Computed values

compound, space group, method, remark, result, experiment
LaSc3As4Te4, Pm, DFT-HSE06, -, formation energy -1.21 eV per atom, -
Mg4HgS4Te, Cm, MACE-MPA-0 (machine-learned potential), without LO-TO splitting, highest zone-center phonon frequency 333 cm⁻¹, -
Fe2Ni3Pd4, C2/m, DFT-r2SCAN, -, density of states within about 0.2 eV of the Fermi level 0.749 states/eV per atom; spin polarisation near the Fermi level -71.21 %; largest spin moment on one atom 3.394 μB, -
SO2, Aea2, B1WC, -, onset of strong absorption (10 per μm) 5.158 eV; reflectance at 589 nm 6.282 %; refractive index at 589 nm 1.669; extinction coefficient at 589 nm 0.000; refractive index at 193 nm 2.236; extinction coefficient at 193 nm 0.626, "SO2 (Aea2): refractive index = 1.48 (film, at 670 nm, 85 K, two-angle laser interferometry)"